Computed values

hybrid DFT (HSE06) run on copper nickel vanadium oxide CuNiV4O12 (C2) finished: formation energy = -2.1 eV per atom
r2SCAN+rVV10 run on lead tin sulfide Pb4SnS5 (I4/mmm) finished: formation energy = -0.6 eV per atom
DFT (r2SCAN) run on VWSe2S2 (P-6m2) finished: formation energy = -0.9 eV per atom
r2SCANh run on Ca7SnTa12O38 (R3) finished: formation energy = -3.1 eV per atom
r2SCAN+rVV10 run on Cu8Hg4AuSi3Te8Se8 (C2) finished: formation energy = -0.2 eV per atom
hybrid DFT (HSE06) run on rubidium zinc tin sulfide Rb2ZnSnS4 (I-4) finished: formation energy = -1.0 eV per atom
DFT (r2SCAN) run on barium aluminum arsenide Ba3AlAs3 (Cmce) finished: formation energy = -1.3 eV per atom
DFT (r2SCAN) run on actinium boride AcB6 (Pm-3m) finished: formation energy = -0.6 eV per atom
r2SCAN+rVV10 run on lithium strontium lanthanum oxide Li4Sr3La5O12 (Pm) finished: formation energy = -3.1 eV per atom
DFT (r2SCAN) run on columbite calcium metaniobate finished: formation energy = -3.1 eV per atom [experimental value: formation enthalpy -2664 kJ/mol (powder, 298.15 K)]
DFT (r2SCAN) run on cobalt gallium boride Co21Ga2B6 (Fm-3m) finished: formation energy = -0.1 eV per atom
r2SCAN+rVV10 run on potassium erbium copper telluride K3Er4Cu5Te10 (Pmn21) finished: formation energy = -1.1 eV per atom
HSEsol run on Cu8Mg4Ge4AsTe15 (Cm) finished: formation energy = -0.3 eV per atom
DFT (r2SCAN) run on titanium niobium carbide Ti5NbC5 (C2/m) finished: formation energy = -0.9 eV per atom
DFT (r2SCAN) run on lanthanum rhodium germanide LaRhGe (P21/c) finished: formation energy = -1.0 eV per atom
r2SCAN+rVV10 run on barium yttrium indium selenide Ba2YInSe5 (Cmc21) finished: formation energy = -1.9 eV per atom
r2SCAN+U run on Mg7FeVMo15O56 (P1) finished: formation energy = -2.2 eV per atom
DFT (r2SCAN) run on Ba2SiS4 (barium thiosilicate) (Pnma) finished: formation energy = -1.9 eV per atom
DFT (r2SCAN) run on Ti2ZnN (Cmcm) finished: formation energy = -1.2 eV per atom
r2SCAN+rVV10 run on CuAsTe (C2/m) finished: formation energy = 0.0 eV per atom
DFT (r2SCAN) run on YFe5Al7 (Imm2) finished: formation energy = -0.4 eV per atom
DFT (r2SCAN) run on Pb3GeS4 (Pm) finished: formation energy = -0.5 eV per atom
r2SCAN0 run on rubidium mercury zinc fluoride Rb16Hg7ZnF32 (Pmmm) finished: formation energy = -2.5 eV per atom
DFT (PBEsol) run on lanthanum silicide La3Si (P42/n) finished: formation energy = -0.4 eV per atom